Calculated properties

r2SCAN run on BaY2O4 (Cmcm) finished: net magnetic moment μ = 0.00 μB/atom
r2SCAN run on CoLiSCl (I2₁2₁2₁, orthorhombic) finished: net magnetic moment μ = 0.00 μB/atom
r2SCAN run on Ni₃Na₂S₄ (Immm, orthorhombic) finished: net magnetic moment μ = 0.00 μB/atom
r²SCAN+rVV10 run on BeScSiH (P3m1, trigonal) finished: net magnetic moment μ = 0.00 μB/atom
r2SCAN run on SnHgCs₂ (P1, triclinic) finished: net magnetic moment μ = 0.00 μB/atom
r²SCAN+rVV10 run on Fe₃CoO₆ (R3, rhombohedral) finished: net magnetic moment μ = 0.50 μB/atom
LAK run on Zn₅SrP₄ (I-4m2, tetragonal) finished: net magnetic moment μ = 0.00 μB/atom
r2SCAN run on UPt2In7 (I4/mmm) finished: net magnetic moment μ = 0.00 μB/atom
PBE run on PdSrSi (P2₁3, cubic) finished: net magnetic moment μ = 0.00 μB/atom
HSE06 run on AlBaCsF₆ (P3m1, trigonal) finished: net magnetic moment μ = 0.00 μB/atom
r²SCAN+rVV10 run on TaSe₂Cl₂ (P-1, triclinic) finished: net magnetic moment μ = 0.00 μB/atom
r2SCAN run on PaIn₂F₇ (C2/c, monoclinic) finished: net magnetic moment μ = 0.00 μB/atom
PBEsol run on Pd₃H₂ (P-3m1, trigonal) finished: net magnetic moment μ = 0.00 μB/atom
r2SCAN run on Ir₄AcB₄ (P4₂/n, tetragonal) finished: net magnetic moment μ = 0.00 μB/atom
r2SCAN run on Ti₃SbN (Pm-3m, cubic) finished: net magnetic moment μ = 0.59 μB/atom
r2SCAN run on FeRhPtCu (P4mm) finished: net magnetic moment μ = 1.15 μB/atom
HSEsol run on RbSnP (P63mc) finished: net magnetic moment μ = 0.00 μB/atom
r2SCAN run on Mn₂Na₂Cl₃F₃ (R32, rhombohedral) finished: net magnetic moment μ = 0.00 μB/atom
r2SCAN run on Hf2Pd3 (P4/mmm) finished: net magnetic moment μ = 0.00 μB/atom
r²SCAN+U run on Pb2CrWO6 (I4mm) finished: net magnetic moment μ = 0.00 μB/atom
r2SCAN run on silver trifluoride (AgF₃) (P6₁22, hexagonal) finished: net magnetic moment μ = 0.00 μB/atom
r²SCAN+rVV10 run on Cu₂AgNa₃O₆ (P-1, triclinic) finished: net magnetic moment μ = 0.00 μB/atom
r2SCAN run on Mo₂Ti₅C₃N₄ (R3m, rhombohedral) finished: net magnetic moment μ = 0.00 μB/atom
r2SCAN run on TiNaRbO₃ (C2/c, monoclinic) finished: net magnetic moment μ = 0.00 μB/atom
r²SCAN+rVV10 run on ReNa₂Cl₆ (P-31m, trigonal) finished: net magnetic moment μ = 0.00 μB/atom
r²SCAN+U run on Cr₃Li₃NaF₁₂ (Pnnn, orthorhombic) (remark: the magnetic order is undecided) finished: net magnetic moment μ = 0.53 μB/atom
r²SCAN+rVV10 run on Cr₅O₉Cl₆ (Pm, monoclinic) finished: net magnetic moment μ = 0.00 μB/atom
r²SCAN+rVV10 run on Tl₄CO₃Cl₂ (Pmm2, orthorhombic) finished: net magnetic moment μ = 0.00 μB/atom
r2SCAN run on Pb₃Pd₉Li₈ (R-3m, rhombohedral) finished: net magnetic moment μ = 0.00 μB/atom
r2SCAN run on strontium cobaltite (SrCoO₃) (P6₃/mmc, hexagonal) finished: net magnetic moment μ = 0.20 μB/atom; vs experimental value: SrCoO3 (cubic perovskite, Pm-3m): saturation moment per atom 0.5 μB
r²SCAN+rVV10 run on bismuth nickelate (BiNiO₃) (P2₁/c, monoclinic) finished: net magnetic moment μ = 0.20 μB/atom
HSE06 run on HfCaF₆ (P-31c, trigonal) finished: net magnetic moment μ = 0.00 μB/atom